Computed values

B2 PdCu (Pm-3m, #221)
functional: DFT (PBEsol)
mean Fermi velocity ⟨v_F⟩: 3.714 10⁵ m/s
isotropically averaged Drude plasma energy: 5.966 eV
direction-averaged ρλ: 8.585 10⁻¹⁶ Ω m²

InI (Cmcm, #63), at 2 GPa
functional: PET-OMAD-S (machine-learned potential)
Voigt–Reuss–Hill shear modulus: 12.66 GPa
Young's modulus (Voigt–Reuss–Hill average): 33.36 GPa
Poisson's ratio (Hill): 0.318
polycrystalline longitudinal sound velocity: 2.739 km s⁻¹
shear sound speed (polycrystalline): 1.416 km s⁻¹
Θ_D (elastic): 149.0 K

gamma-TiCu (P4/nmm), -3.6% biaxial strain in the (110) plane
functional: EAM (force field)
volume: 14.1 A^3/atom
experiment: unstrained TiCu (P4/nmm): volume 14.22 Å³/atom (diffraction)

zinc-blende BeS (F-43m, #216), -3% uniaxial strain along [111]
functional: PET-OMAD-S (machine-learned potential)
volume: 13.9 A^3/atom

Ge2Si (I41/amd, #141)
functional: PET-OMAD-S (machine-learned potential)
volume: 21.7 A^3/atom

ordered W0.5Mo0.5Ge2 (P4/mmm, #123)
functional: r2SCAN meta-GGA
product of resistivity and electron mean free path along the c direction: 35.90 10⁻¹⁶ Ω m²

CaCd2P2 (P-3m1, #164)
functional: DFT (PBEsol)
density ρ: 5.002 g/cm³
mean distance to the closest neighbouring atom: 2.672 Å
cell parameter a: 4.252 Å
c lattice constant: 6.931 Å
Cd-site bond length averaged over the 4 nearest neighbours: 2.643 Å
experiment: density 4.87 g/cm³ (CaAl2Si2 type, X-ray density, X-ray diffraction), a = 4.277, c = 7.031 Å (CaAl2Si2 type, X-ray diffraction)

hcp Ag (P63/mmc), started as hcp
functional: EAM (force field)
volume: 17.1 A^3/atom
experiment: volume 17.81 Å³/atom (diffraction)

hcp Hf (P63/mmc, #194), +6.75% shear strain between [1-100] and [11-20]
functional: r2SCAN meta-GGA
density of states within about 0.2 eV of the Fermi energy: 0.765 states/eV per atom
isotropically averaged Drude plasma energy: 4.291 eV
direction-averaged ρλ: 13.28 10⁻¹⁶ Ω m²
energy relative to the unstrained structure: 19.73 meV atom⁻¹
σ_shear: 4.033 GPa

BeZnS2 (P-4m2, #115), -0.5% uniaxial strain along [100]
functional: PBEsol on HSE06 bands with spin–orbit coupling
isotropically averaged electron mobility μ_e at 300 K: 155.9 cm2/V·s
μ_n (∥ stress, 300 K): 126.2 cm2/V·s
mean transverse electron mobility (⊥ to the loading axis, 300 K): 170.8 cm2/V·s
μ_h (300 K, directional average): 93.76 cm2/V·s
longitudinal hole mobility μ_h (along the stress, T = 300 K): 146.0 cm2/V·s
average μ_h normal to the stress axis at 300 K: 67.63 cm2/V·s

Al2NP (R3m, #160)
functional: DFT (PBEsol)
calculated VBM–CBM gap: 0.00 eV

CrB-type NbB (Cmcm)
functional: DFT (PBEsol)
density of states within about 0.2 eV of the Fermi energy: 0.239 states/eV per atom
mean Fermi velocity ⟨v_F⟩: 5.717 10⁵ m/s
isotropically averaged Drude plasma energy: 4.917 eV
direction-averaged ρλ: 13.69 10⁻¹⁶ Ω m²